| Formula | Space group | Method | Average volume per atom [Å³ per atom] | experimental value |
|---|---|---|---|---|
| CdMn2O4 | I41/a | PBE | 12 | - |
| NaInBr₂ | Cmcm | r2SCAN+rVV10 | 29 | - |
| EuOCl | P4/nmm | r2SCAN+rVV10 | 26 | - |
| GdPt3P | P4/nmm | r2SCAN | 18 | - |
| LaRhTe | F-43m | r2SCAN | 26 | - |
| CsLaMgTe2S | Cmcm | r2SCAN | 37 | - |
| NaTlO | P63mc | r2SCAN | 20 | - |
| SrLaScO₄ | Cmc2₁ | r2SCAN+U | 15 | - |
| Y3NCl6 | P-1 | r2SCAN+rVV10 | 24 | - |
| CaAl₂Se₄ | I4̄ | r2SCAN+rVV10 | 26 | - |
| BiFeO₃ | P2₁3 | r2SCAN+U | 13 | BiFeO3 (R3c): volume = 12.46 Å³/atom (298 K, diffraction) |
| Cs2V4O9 | I-42d | r2SCAN+U | 17 | - |